With DFT-PBEsol, we obtain for a 2D sheet of HfS2 an E_vac − E_CBM of 5.18 eV.
Calculations on MoW3Se8 [Pmm2] (+3% equibiaxial strain in (010)) with HSE06@PBE yield a calculated band-gap energy of 1.13 eV.
With DFT-r2SCAN, we obtain for In3Y2Mg3 [P-6m2] (remark: doubtful: it includes the strain energy of another functional's geometry) a formation enthalpy of -0.07 eV per atom.
With DFT (LDA), we obtain for BN [Fmm2] a V/N of 8.6 Å3/atom. As measured, BN (F-43m) has a volume of 5.91 Å³/atom (diffraction).
With BLYP, we obtain for Al3NiRhIr [P4mm] (remark: doubtful: it includes the strain energy of another functional's geometry) a formation enthalpy of -0.84 eV per atom.
Calculations on V2FeRbO7 [P2/c] with PBE+U yield a largest local spin magnetic moment μ_spin of 4.280 Bohr magnetons.
With DFT-PBEsol, we obtain for In4Te2SeS [I-4m2] (+3% equibiaxial strain in (001)) an average DOS within approximately ±0.2 eV of the Fermi level of 0.412 states/eV per atom and an average in-plane stress (σ_xx + σ_yy)/2 (tensile > 0) of 2.356 GPa.
Calculations on Ni2GeSi [Pmn21] (+1% equibiaxial strain in (010)) with DFT-PBEsol yield a V/N of 12.6 Å3/atom.
Calculations on Al4Rh3 [Cm] with DFT-r2SCAN yield an average DOS within approximately ±0.2 eV of the Fermi level of 0.349 states/eV per atom.
With DFT-PBEsol, we obtain for TiLaRbO4 [I4mm] (using the KLaTiO4 cell parameters) a calculated band-gap energy of 1.72 eV.
Calculations on a 2D sheet of HgSiCSe with DFT-PBE yield a unit cell dimension a of 3.845 Å, a nearest-neighbor distance averaged over all atoms of 2.084 Å, a height difference Δz between the highest and lowest atoms of 3.290 Å, a shortest center-to-vertex distance in the Hg coordination polyhedron of 2.243 Å and a first-shell Hg bond distance (max.) of 2.243 Å.
Calculations on cubic HfSrO3 [Pm-3m] with DFT-PBE yield a bulk elastic modulus of 161 GPa.
With DFT-PBE, we obtain for Sc2GeHfO6 [R-3] (at a pressure of 3 GPa) an electron effective mass m* of 1.24 m_e.
Calculations on NbSrAsS6 [P312] with DFT-r2SCAN (remark: doubtful: it includes the strain energy of another functional's geometry) yield a formation enthalpy of -0.85 eV per atom.
With GLLB-SC, we obtain for Hf2PbSnO6 [Amm2] (+1% equibiaxial strain in (010)) (remark: doubtful) a hole effective mass (harmonic mean over directions) of 0.748 m_e.
Calculations on SiO2 [I-4] (ε_biax = +1.5% in the (110) plane, all other strains zero) with non-SCC DFTB (tight binding) (remark: doubtful) yield a strain energy per atom of 1.444 meV/atom and an average in-plane stress (σ_xx + σ_yy)/2 (tensile > 0) of 1.038 GPa.
Calculations on NbTiO4 [Cmmm] (uniaxially strained by +1% along [001]) with DFT-PBEsol yield an average DOS within approximately ±0.2 eV of the Fermi level of 0.614 states/eV per atom.
With PBE+D3(BJ), we obtain for GeSiO4 [C2] (at a pressure of 6 GPa) (remark: doubtful) a hole effective mass (harmonic mean over directions) of 3.310 m_e.
With DFT (LDA), we obtain for Al2GaInP4 [Cm] (-4.5% equibiaxial strain in (001)) an electron effective mass m* of 0.34 m_e.
With PET-OMat-S (machine-learned potential), we obtain for orthorhombic ZnSb a V/N of 25.2 Å3/atom. Experiment gives it a volume of 24.41 Å³/atom (diffraction).
With DFT-PBEsol, we obtain for Ti2CaBaO6 [P4/mmm] a ρ_calc of 5.108 g/cm³, a nearest-neighbor distance averaged over all atoms of 2.099 Å, a unit cell dimension a of 3.918 Å, a cell parameter along the c axis of 7.817 Å and a ⟨d⟩ from the Ti site to its 6 NNs of 1.958 Å.
With DFT-r2SCAN, we obtain for Pd5Pt3Ge8 [Pm] (+1% equibiaxial strain in (100)) an average DOS within approximately ±0.4 eV of the Fermi level of 0.297 states/eV per atom.
With DFT (LDA), we obtain for AlGa3Sb4 [R3m] a formation enthalpy of -0.12 eV per atom.
With DFT-PBEsol, we obtain for α-Bi2Mg3 a unit cell dimension a of 4.656 Å, a cell parameter along the c axis of 7.328 Å, a ρ_calc of 5.925 g/cm³ and a nearest-neighbor distance averaged over all atoms of 2.955 Å. In the lab, it shows a = 4.67, c = 7.4 Å (anti-La2O3 type (D5_2)) and a density of 5.945 g/cm³ (298 K).
Calculations on NbTa3C4 [I4/mmm] (uniaxially strained by -1.5% along [100]) with PET-MAD-S 1.6 (machine-learned potential) yield a V/N of 11.0 Å3/atom.
Calculations on ScLuF6 [P2/m] with SevenNet-l3i5 (machine-learned potential) (remark: without LO-TO splitting) yield an ω_max(Γ) of 481 cm-1.
Calculations on NiRu4Si10 [I4/m] with MACE-MPA-0 (machine-learned potential) yield a G_H of 56.72 GPa, a Hill Young's modulus E_H of 153.4 GPa, a C11 of 229.8 GPa, a C12 of 129.2 GPa, a C13 of 146.9 GPa and a C33 of 258.4 GPa.
With DFT-PBEsol, we obtain for Zn2Cu5O7 [C2/m] a magnetic moment of 0.01 μB per atom.
With PET-OMAD-S (machine-learned potential), we obtain for KHF2 [I4/mcm] (ε_biax = +2.4% in the (110) plane, all other strains zero) a strain energy per atom of 2.997 meV/atom and an average in-plane stress (σ_xx + σ_yy)/2 (tensile > 0) of 1.422 GPa.
With DFT-PBEsol, we obtain for NbPS [Immm] (+1.5% [100] uniaxial strain, lateral dimensions fixed) a nearest-neighbor distance averaged over all atoms of 2.456 Å, a shortest center-to-vertex distance in the P coordination polyhedron of 2.231 Å and a first-shell P bond distance (max.) of 2.580 Å.
Calculations on rock-salt YN [Fm-3m] with DFT (LDA) (remark: without LO-TO splitting) yield an ω_max(Γ) of 193 cm-1.
With PET-OMAD-S (machine-learned potential), we obtain for GaSc5N6 [C2/m] a V/N of 10.9 Å3/atom.